Computed values

- Mg2GeO4 in Fd-3m: DFT (PBEsol) volume 10 Å³ per atom [experiment: volume = 10.01 Å³/atom (diffraction)]
- InAl2BP4 in P3m1: PET-MAD-S 1.6 (machine-learned potential) volume 20 Å³ per atom
- GeSi7C7Sn in P3m1, +1% uniaxial strain along [0001]: GFN1-xTB (tight binding) volume 13 Å³ per atom
- B3Sb2As in Imm2, -0.75% biaxial strain in the (001) plane: DFT (PBEsol) volume 16 Å³ per atom
- Al2AsSb in P-4m2: DFT (r2SCAN) volume 26 Å³ per atom
- NbSeF₂ in P4/mmm, No. 123: DFT (PBEsol) volume 20 Å³ per atom
- AuCuSnBi in P3m1, No. 156, ε_biax = +2% in the (112̄0) plane: PW91 volume 23 Å³ per atom
- AuAg2In2 in Aea2: DFT (PBEsol) volume 21 Å³ per atom
- GST124 in R3̄m, No. 166: DFT (PBEsol) volume 29 Å³ per atom
- ordered Ge₀.₇Si₀.₃ in R3m, No. 160, under 0.5 GPa pressure: DFT (LDA) volume 21 Å³ per atom
- Ba₂MnSO₆ in Fm3̄m, No. 225: PBE+U volume 13 Å³ per atom
- Li₂Au₂Sn₂Sb₃As in Fmm2, No. 42: SevenNet-l3i5 (machine-learned potential) volume 27 Å³ per atom
- WMoS₃Se in P3m1, No. 156, +3% [11̄00] uniaxial strain: rev-vdW-DF2 volume 19 Å³ per atom
- Mn3SnC in Pm-3m, -1.2% biaxial strain in the (111) plane: DFT (PBEsol) volume 11 Å³ per atom
- GaAlO₃ in R3, No. 146: DFT (PBEsol) volume 10 Å³ per atom
- Sb4SeS in Pc: MACE-MPA-0 (machine-learned potential) volume 29 Å³ per atom
- ordered Zr₀.₂₅Ti₀.₇₅O₂ in C2/m, No. 12, ε_biax = +1% in the (001) plane: DFT (LDA) volume 11 Å³ per atom
- In₅Sb₄Bi in R3m, No. 160, +0.75% [0001] uniaxial strain: DFT (PBEsol) volume 35 Å³ per atom
- Sr₂TiZrO₆ in Fm3̄m, No. 225: DFT (PBEsol) volume 13 Å³ per atom
- ordered In₀.₇₅Ga₀.₂₅S in P3m1, No. 156: PBE+D3(BJ) volume 25 Å³ per atom
- vanadium diiodide in P3̄m1, No. 164: LDA+U volume 31 Å³ per atom
- TiPb₂S₆ in P3̄m1, No. 164, ε_biax = -1.5% in the (0001) plane: PBE+D3(BJ) volume 22 Å³ per atom
- Ga5N2P3 in Imm2, at 3 GPa: PET-OMat-S (machine-learned potential) volume 16 Å³ per atom
- TiSn₃S₇Se in P3m1, No. 156: PBE+D3(BJ) volume 22 Å³ per atom
- W₂Mo in Fmmm, No. 69, +1.5% [100] uniaxial strain: DFT (PBE) volume 16 Å³ per atom
- LiYZn₄Ge₄ in P4mm, No. 99: optB88-vdW volume 19 Å³ per atom
- ordered Si₃.₅Ge₀.₅C₃ in R3m, No. 160: rev-vdW-DF2 volume 12 Å³ per atom
- AsVSe₄ in P6̄m2, No. 187: DFT (LDA) volume 20 Å³ per atom
- titania in P3₂21, No. 154, ε_biax = +0.8% in the (0001) plane: DFT (PBEsol) volume 20 Å³ per atom [experiment: unstrained TiO2 (P42/mnm): volume = 10.39 Å³/atom (diffraction)]
- SiSn in P63mc, -0.5% biaxial strain in the (0001) plane: CHGNet 0.3.0 (machine-learned potential) volume 28 Å³ per atom
- SrAl₄ in I4/mmm, No. 139: PET-MAD-S 1.6 (machine-learned potential) volume 22 Å³ per atom
- tetragonal BaTiO3 in P4mm: PET-OMAD-S (machine-learned potential) volume 13 Å³ per atom [experiment: volume = 12.81 Å³/atom (298 K, diffraction)]